Computed values

Nb₂Ta₂CN (P3m1), -1% biaxial strain in the (0001) plane / DFT-HSE06 / V/N: 13.4 Å^3/atom
Pd3Si2 (R-3m) / DFT-PBEsol / V/N: 14.1 Å^3/atom
Zn₄HgSSe₄ (R3m), -1% biaxial strain in the (10-10) plane / CAM-B3LYP / V/N: 23.4 Å^3/atom
PbTl₂HgBr₄ (C2/m), -0.75% biaxial strain in the (010) plane / PET-OMat-S (machine-learned potential) / V/N: 36.9 Å^3/atom
Al₃PdSc₂ (R3̄m) / DFT-HSE06 / V/N: 17.5 Å^3/atom
NbAs (I4₁md), +2.4% biaxial strain in the (100) plane / DFT-PBEsol / V/N: 17.6 Å^3/atom [measured: unstrained NbAs (I41md): volume = 17.39 Å³/atom (diffraction)]
Mo2WRu3Ni6 (C2/m), -3.6% biaxial strain in the (001) plane / vdW-DF2 / V/N: 13.1 Å^3/atom
TiW₂Si₂C₅ (P3m1) / optB88-vdW / V/N: 12.1 Å^3/atom
ZrGeO₄ (Cmmm), -0.75% biaxial strain in the (001) plane / SG4 / V/N: 11.0 Å^3/atom [measured: unstrained ZrGeO4 (I41/a): volume = 10.41 Å³/atom (diffraction)]
TaAgTlKSe₄ (I222) / rev-vdW-DF2 / V/N: 27.1 Å^3/atom
Mo₂Si (I4/mcm) / rMS-RPBEl / V/N: 14.4 Å^3/atom
MnTe (F-43m) / DFT-r2SCAN (remark: not the ground state) / V/N: 32.5 Å^3/atom [measured: MnTe (P63/mmc): volume = 25.20 Å³/atom (diffraction)]
Mg4IrCu3 (P4/mmm) / DFT-r2SCAN / V/N: 15.0 Å^3/atom
LuZrGe (P4/nmm) / DFT-r2SCAN / V/N: 22.1 Å^3/atom
RhMoZrHf (P4mm), at 9 GPa / DFT (LDA) / V/N: 16.2 Å^3/atom
In₂B₂AsP₃ (Pm) / r2SCAN-L / V/N: 18.5 Å^3/atom
ZrS₂ (Fd3̄m) / MACE-MPA-0 (machine-learned potential) / V/N: 24.3 Å^3/atom
primitive-mixed CuAu SnZnCu₂S₄, -1.2% biaxial strain in the (001) plane / rVV10 / V/N: 20.5 Å^3/atom [measured: unstrained SnZnCu2S4 (I-4): volume = 20.02 Å³/atom (293 K, diffraction)]
Al₂Ti (P6₂22) / PET-MAD-S 1.6 (machine-learned potential) / V/N: 16.5 Å^3/atom [measured: Al2Ti (Cmmm): volume = 16.09 Å³/atom (diffraction)]
PtIrMoW (Pmmm) / DFT-r2SCAN / V/N: 15.0 Å^3/atom
chalcopyrite GaAgSe₂ / DFT-r2SCAN / V/N: 24.9 Å^3/atom [measured: volume = 24.42 Å³/atom (diffraction)]
HgCaF₄ (P4/mmm) / DFT (LDA) / V/N: 13.2 Å^3/atom
InGa3AlP5 (R3m) / SevenNet-l3i5 (machine-learned potential) / V/N: 21.8 Å^3/atom
SnSiO₄ (P4̄2₁m) / DFT-r2SCAN / V/N: 9.8 Å^3/atom
PbZr₂GeS₆Se₂ (Cm), at 4.5 GPa / rVV10 / V/N: 21.7 Å^3/atom
LaBiO2S (P3m1) / DFT-PBEsol / V/N: 18.7 Å^3/atom
Hf2TaNbGe2 (Immm) / DFT-HSE06 / V/N: 18.2 Å^3/atom
Rh₄ZrHf (F4̄3m) / WC / V/N: 16.2 Å^3/atom
Na₂KPOS₃ (Cm) / DFT (LDA) / V/N: 20.2 Å^3/atom
Ruddlesden-Popper ZrBa₂O₄ (I4/mmm), -4.5% biaxial strain in the (001) plane / DFT-HSE06 / V/N: 15.9 Å^3/atom [measured: unstrained ZrBa2O4 (I4/mmm): volume = 17.16 Å³/atom (diffraction)]
Al5P2AsN2 (I-4m2) / DFT-r2SCAN / V/N: 16.1 Å^3/atom
K2HOCl (P21/m), +2% uniaxial strain along [001] / MACE-MPA-0 (machine-learned potential) / V/N: 22.5 Å^3/atom